Ca5Au4Tl (P4/mmm) by SevenNet-0 (machine-learned potential) → V/N 25.3 A^3/atom
Zr5Zn4Al (P4/mmm) by r2SCAN → V/N 18.5 A^3/atom
C5H13N3O3 (P-1), (001) biaxial strain, ε = +2% by HSE06+D3(BJ) → V/N 9.2 A^3/atom; vs experimental value: unstrained C5H13N3O3 (P-1): volume = 9.02 Å³/atom (120 K, diffraction)
C4H5N3O2 (P1) by rVV10 → V/N 9.3 A^3/atom; vs experimental value: volume = 9.69 Å³/atom (105 K, diffraction)
Hg3Mn4S3Te4 (R3m) by PET-OMat-S (machine-learned potential) → V/N 29.5 A^3/atom
Mg4PtCu3 (P4/mmm) by HSE06 → V/N 15.7 A^3/atom
Ga2B3N3P2 (I-4m2), under 9 GPa pressure by TM → V/N 9.5 A^3/atom
delta-K3AlF6, (001) biaxial strain, ε = -2% by PBEsol → V/N 15.2 A^3/atom
VPSe (Immm) by r2SCAN → V/N 15.5 A^3/atom
MgPb3Sn2S6 (P3m1), (0001) biaxial strain, ε = -1% by SevenNet-0 (machine-learned potential) → V/N 24.5 A^3/atom
OsS2Br12 (C2/m), at 1 GPa by rVV10 → V/N 29.5 A^3/atom
Mg2ZrAu (I4/mmm) by PBEsol → V/N 19.6 A^3/atom